{"formula": "LiNbO3-type zinc tin trioxide", "case": "interstitial H atom", "xc": "a hydrogen-like model (on r2SCAN's band mass)", "remark": "a hydrogen-like estimate", "donor ionisation energy (E_C − E_D) [eV]": 0.01, "deepest defect level measured from the nearest band edge [eV]": 0.01}
{"formula": "zirconium copper phosphide (Zr12Cu12P)", "sg": "F-43m", "case": "spin-unpolarized", "xc": "DFT (r2SCAN)", "ΔE_f [eV/atom]": -0.2}
{"formula": "tantalum chromium boride (Ta2CrB6)", "sg": "P6/mmm", "xc": "r2SCAN+rVV10", "modulus of rigidity [GPa]": 215, "elastic modulus [GPa]": 512}
{"formula": "Mg2NF", "sg": "I4_1/amd", "xc": "r2SCAN+rVV10", "bulk modulus B [GPa]": 115}
{"formula": "wurtzite magnesium selenide", "sg": "P6_3mc", "case": "Mg interstitial", "xc": "the study of a defect (r2SCAN+rVV10, against HSE06's band edges, with one trapped carrier's self-interaction removed)", "defect formation energy for a midgap Fermi level, minimized over the allowed atomic chemical potentials [eV]": 0.25, "midgap interstitial formation energy E_form relative to the elemental phase [eV]": 0.25}
{"formula": "ZnIn2GeN4", "sg": "I-42m", "xc": "DFT (r2SCAN)", "mean atomic volume [A^3/atom]": 13}
{"formula": "europium titanium arsenide (EuTiAs2)", "sg": "R-3m", "xc": "DFT (r2SCAN)", "density [g/cm3]": 6.65, "energy above the lowest-energy combination of other phases [meV/atom]": -28, "cohesive energy (E_coh) [eV/atom]": 4.39, "electronic DOS g(E_F) [per eV per atom]": 0.45}
{"formula": "lead tetragermanate", "sg": "C2", "xc": "DFT (r2SCAN)", "density [g/cm3]": 5.94, "energy above the lowest-energy combination of other phases [meV/atom]": 23, "cohesive energy (E_coh) [eV/atom]": 4.83, "expt.": "PbGe4O9 (otjisumeite): density = 5.77 g/cm³ (single crystal, calculated from X-ray cell)"}
{"formula": "liberite (lithium beryllium silicate)", "xc": "r2SCAN+rVV10", "calculated band gap E_g [eV]": 6.9}
{"formula": "In-Sn-Bi compound InSn3Bi", "sg": "P2_1/m", "case": "(001) facet", "xc": "RPBE", "surface energy σ [J/m2]": 0.2}
{"formula": "SrRhPb", "sg": "Pnma", "case": "neutral Sr vacancy, Sr-rich", "xc": "DFT (r2SCAN)", "E_form [eV]": 2.7}
{"formula": "ordered BeGe0.5Si0.5P2 (211)", "sg": "I-4", "xc": "DFT (r2SCAN)", "surface energy σ [J/m2]": 1.3}
{"formula": "PbBi2TeSe3", "sg": "P2_1/m", "xc": "hybrid DFT (HSE06)", "calculated minimum direct band gap [eV]": 1.15}
{"formula": "beta-hafnium molybdate", "xc": "hybrid DFT (HSE06)", "calculated band gap E_g [eV]": 4.4}
{"formula": "Y4CuTe3", "sg": "Cmmm", "case": "(201) surface", "xc": "the study of adsorption in HSE06+D4 (starting from r2SCAN's structures)", "E_ads of CO (HSE06+D4) [eV]": -2.07}
{"formula": "Y-Re compound YRe2", "sg": "P6_3/mmc", "case": "spin-unpolarized", "xc": "DFT (r2SCAN)", "bulk modulus B [GPa]": 214}
{"formula": "Ag-In compound Ag5In2", "sg": "Cccm", "case": "(130) facet", "xc": "DFT (r2SCAN)", "surface energy σ [J/m2]": 0.8}
{"formula": "CaZnSi3O8", "sg": "P-1", "xc": "hybrid DFT (HSE06)", "calculated minimum direct band gap [eV]": 6.03, "density [g/cm3]": 3.08, "energy above the lowest-energy combination of other phases [meV/atom]": 4}
{"formula": "ScTaGe", "sg": "P4/nmm", "case": "(001) surface", "xc": "DFT (r2SCAN)", "surface energy σ [J/m2]": 1.1}
{"formula": "Pr2Ni5B4", "sg": "C2/m", "case": "(001) surface", "xc": "RPBE", "hydrogen adsorption energy calculated with the RPBE functional [eV]": -0.70}
{"formula": "2H-tungsten disulphide", "sg": "P6_3/mmc", "case": "Rh substituting for W", "xc": "the study of a defect (r2SCAN+rVV10, against HSE06's band edges)", "defect formation energy for a midgap Fermi level, minimized over the allowed atomic chemical potentials [eV]": 2.80}
{"formula": "Al4SbAs3", "sg": "P-43m", "xc": "HSEsol", "mean atomic volume [A^3/atom]": 24}
{"formula": "calcium copper silicide (CaCuSi2)", "sg": "Cmcm", "xc": "DFT (r2SCAN)", "density [g/cm3]": 3.80, "energy above the lowest-energy combination of other phases [meV/atom]": 39, "cohesive energy (E_coh) [eV/atom]": 4.25, "electronic DOS g(E_F) [per eV per atom]": 0.26}
{"formula": "ruthenium nitride (Ru16N)", "sg": "P-3m1", "case": "spin-unpolarized", "xc": "DFT (r2SCAN)", "density [g/cm3]": 12.11, "cohesive energy (E_coh) [eV/atom]": 6.11, "electronic DOS g(E_F) [per eV per atom]": 0.776}
{"formula": "CuAlTeSe", "sg": "Cc", "xc": "hybrid DFT (HSE06)", "calculated band gap E_g [eV]": 2.2}
{"formula": "orthorhombic LaGaO3", "sg": "Pnma", "case": "(120) surface", "xc": "r2SCAN+rVV10", "surface energy σ [J/m2]": 1.6}
{"formula": "strontium iron nitride (Sr2FeN2)", "sg": "P-1", "case": "(011) facet", "xc": "DFT (r2SCAN)", "remark": "may be polar", "surface energy σ [J/m2]": 0.9}
{"formula": "NaBa4Sb3O12", "sg": "Im-3m", "xc": "r2SCAN+rVV10", "mean atomic volume [A^3/atom]": 14, "expt.": "volume = 14.18 Å³/atom (298 K, diffraction)"}
{"formula": "yttrium scandium oxide (YSc2O4)", "sg": "Cmmm", "xc": "r2SCAN+rVV10", "ΔE_f [eV/atom]": -3.4}
{"formula": "titanium tantalum platinum carbide (Ti7Ta8PtC16)", "sg": "P-1", "case": "(1-31) facet", "xc": "DFT (r2SCAN)", "electron work function [eV]": 3.9}
{"formula": "ZnTiN2", "sg": "Pna21", "xc": "r2SCANh", "calculated minimum direct band gap [eV]": 3.83, "density [g/cm3]": 4.92, "energy above the lowest-energy combination of other phases [meV/atom]": -70}
{"formula": "calcium gallium nitride (Ca4Ga2N)", "sg": "I4_1/amd", "case": "(103) facet", "xc": "DFT (r2SCAN)", "electron work function [eV]": 2.4}